With r²SCAN, we obtain for alpha-cristobalite silica (space group P4$_1$2$_1$2, no. 92) an electronic dielectric constant of 2.28. In experiments on it, the electronic permittivity is 2.21 (in the basal plane).